First-principles data

When Gd3FeO6 (space group Cmc21) is calculated with DFT-r2SCAN (remark: the magnetic order is undecided), the largest site-resolved magnetic moment is 6.86 Bohr magnetons, the magnetisation μ<sub>0M</sub> is 0.76 T and the min(E<sub>non</sub>-FM) − E<sub>FM</sub> is -15 meV per magnetic atom.

When Ca<sub>2</sub>Au<sub>3</sub>In<sub>4</sub>Si<sub>2</sub> (space group Cmmm) is calculated with DFT-r2SCAN, the crystallographic density D<sub>x</sub> is 7.87 g cm⁻³, the decomposition energy (negative if stable) is 39 meV per atom, the cohesive energy E<sub>c</sub> is 3.53 eV/atom and the total DOS at the Fermi energy is 0.35 per eV per atom.

When La2YC (space group P-3m1) is calculated with DFT-r2SCAN, the cell volume per atom is 30.1 Å³/atom.

We ran the Boltzmann equation for a metal (r2SCAN, scaled by Ziman's formula, with PBEsol's spin-orbit correction) on TiW7 (space group P4/mmm) and found that its electrical resistivity due to phonon scattering at 77 K in the Ziman approximation, using r2SCAN with any correction for spin-orbit interaction is 0.70 uOhm cm.

When TiV<sub>2</sub>GaC<sub>2</sub> (space group P6<sub>3</sub>/mmc) is calculated with DFT-r2SCAN, the crystallographic density D<sub>x</sub> is 5.98 g cm⁻³, the decomposition energy (negative if stable) is -13 meV per atom, the cohesive energy E<sub>c</sub> is 6.08 eV/atom and the total DOS at the Fermi energy is 0.43 per eV per atom.

We ran r2SCAN, with independent particles on BiIn2Sm (space group P4/mmm) and found that its thin-film extinction coefficient (k) at λ = 365 nm is 3.18 and its real part of the film's complex refractive index at 365 nm is 1.58.

When Sc<sub>2</sub>In<sub>4</sub>O<sub>9</sub> (space group P-3c1) is calculated with r2SCAN+rVV10, the crystallographic density D<sub>x</sub> is 6.23 g cm⁻³, the decomposition energy (negative if stable) is 38 meV per atom and the cohesive energy E<sub>c</sub> is 5.50 eV/atom.

When K<sub>2</sub>Ti(AsO<sub>4</sub>)<sub>2</sub> (space group P-3) (gap: G0W0) is calculated with r2SCAN with the gap of G₀W₀@r2SCAN, with independent particles, the largest principal value of the long-wavelength refractive index n<sub>∞</sub> is 1.67 and the single-oscillator energy E<sub>0</sub> is 10.4 eV.

We ran DFT-r2SCAN on Ba<sub>3</sub>Si<sub>4</sub>P<sub>6</sub> (space group P2<sub>1</sub>/m) and found that its cell volume per atom is 24.4 Å³/atom. Experiment gives it a volume of 23.99 Å³/atom (diffraction).

We ran DFT-r2SCAN on the (111) Li<sub>2</sub>CuSb surface (space group F-43m) (remark: may be polar) and found that its specific surface energy is 0.60 J m-2.

When Rb2CdSnO4 (space group I-4) is calculated with DFT-r2SCAN, the crystallographic density D<sub>x</sub> is 4.99 g cm⁻³, the decomposition energy (negative if stable) is 47 meV per atom and the cohesive energy E<sub>c</sub> is 3.73 eV/atom.

When HfAsTe (space group Immm) is calculated with r2SCAN+rVV10, the elastic shear modulus is 68 GPa and the Young's modulus of elasticity is 165 GPa.

When Sr<sub>3</sub>ErRhO<sub>6</sub> (space group R-3c) is calculated with DFT-HSE06 (remark: 4f levels left out), the theoretical band-gap energy is 4.12 eV.

We ran DFT-r2SCAN on Nd4HgS2 (space group R-3m) and found that its elastic shear modulus is 19 GPa and its Young's modulus of elasticity is 52 GPa.

We ran vdW-DF-cx on Ga<sub>2</sub>TeS (space group P3m1) and found that its formation energy is -0.28 eV/atom.

We ran r2SCAN+rVV10 on C36 MgNi<sub>2</sub> and found that its minimum plasma frequency over all directions is 2.26 eV, its ω<sub>p</sub> (maximum over directions) is 3.88 eV, its intraband plasma frequency for a-axis polarisation is 3.88 eV, its ω<sub>p</sub> (E ∥ b) is 3.88 eV, its plasma frequency for light polarized along c is 2.26 eV and its rms group velocity of electrons at the Fermi energy is 2.71 10⁵ m/s.

When Y<sub>4</sub>Pd<sub>3</sub>Al<sub>16</sub> (space group P4/mmm) is calculated with DFT-r2SCAN, the ⟨ε<sub>2</sub>^inter⟩ (λ = 800–2500 nm) is 31.5, the average 700–1350 nm optical absorption per particle volume for a small spherical nanoparticle in water is 3.9 μm² per μm³ and the average 400–700 nm optical absorption per particle volume for a small spherical nanoparticle in water is 10.7 μm² per μm³.

We ran HSE06, of the electrons alone, at long wavelengths on Li7NbO6 (space group P1) and found that its birefringence Δn is 0.030 and its real part of the refractive index is 1.807.

When Ag<sub>2</sub>HgSiS<sub>4</sub> (space group I-42m) is calculated with a fit to the RPA's screening (on r2SCAN's bands), the range-separation parameter of the model dielectric function is 1.26 Å⁻¹.

When Na<sub>2</sub>Sr<sub>3</sub>I<sub>8</sub> (space group C2/m) is calculated with DFT-HSE06, the theoretical band-gap energy is 4.80 eV.

When Hf<sub>6</sub>N<sub>5</sub> (space group C2/m) is calculated with DFT-r2SCAN, the plasma energy ħω_p (r2SCAN) is 4.05 eV, the electrical resistivity of a square nanowire 8 nm wide at 300 K (r2SCAN) is 50.7 uOhm cm, the electrical resistivity due to phonon scattering at 77 K, calculated with Ziman's formula and the r2SCAN functional is 5.04 uOhm cm, the Drude relaxation time at 300 K (r2SCAN) is 7.5 fs, the temperature coefficient of resistivity (TCR) due to electron-phonon scattering at 300 K, calculated with r2SCAN is 0.420 % per K and the resistivity anisotropy ρ<sub>max</sub>/ρ<sub>min</sub> is 1.47.

We ran DFT (LDA) on ScSe<sub>5</sub> (space group Cmcm) and found that its magnetization M is 0.00 μB per atom.

When K<sub>2</sub>Ca<sub>2</sub>Si<sub>2</sub>O<sub>7</sub> (space group P-31m) is calculated with DFT-r2SCAN, the crystallographic density D<sub>x</sub> is 3.10 g cm⁻³, the decomposition energy (negative if stable) is 11 meV per atom and the cohesive energy E<sub>c</sub> is 5.65 eV/atom.

When Lu<sub>2</sub>Mo<sub>4</sub>O<sub>15</sub> (space group P2<sub>1</sub>/c) is calculated with DFT-HSE06, the theoretical smallest direct band-gap energy E<sub>g</sub>,dir is 5.01 eV, the theoretical E<sub>g</sub> (with SOC) is 4.92 eV, the crystallographic density D<sub>x</sub> is 4.88 g cm⁻³ and the decomposition energy (negative if stable) is 21 meV per atom.

When Tb<sub>3</sub>Ag<sub>3</sub>Ga<sub>8</sub> (space group Immm) is calculated with DFT-r2SCAN, the cell volume per atom is 18.8 Å³/atom.

When SiO<sub>2</sub> (space group Fd-3m) is calculated with DFT-r2SCAN, the magnetization M is 0.00 μB per atom.

We ran r2SCAN+rVV10 on the (210) ε-CoSi surface (NM calculation) and found that its specific surface energy is 2.61 J m-2.

When the (001) WCoB surface (space group Pnma) (NM calculation) is calculated with DFT-r2SCAN, the vacuum work function is 4.68 eV.

When Ag<sub>7</sub>Te<sub>2</sub>Br<sub>3</sub> (space group Cmc2<sub>1</sub>) is calculated with strained cells' levels (r2SCAN, without spin-orbit coupling), the hole deformation potential Ξ<sub>h</sub> is 3.0 eV.

When the (310) La<sub>4</sub>Cu surface (space group I4/m) is calculated with DFT-PBEsol, the specific surface energy is 0.82 J m-2.

When Ba<sub>4</sub>InBi<sub>4</sub> (space group P4<sub>2</sub>/nmc) is calculated with Meep, on r2SCAN, the wire-grid extinction ratio (ER) at λ = 365 nm is 23.0 dB and the transmittance of the wire-grid polariser at a wavelength of 365 nm is 67 %.

We ran r2SCAN+rVV10 on the (11-21) Zr<sub>6</sub>CuBi<sub>2</sub> surface (space group P-62m) and found that its specific surface energy is 1.74 J m-2.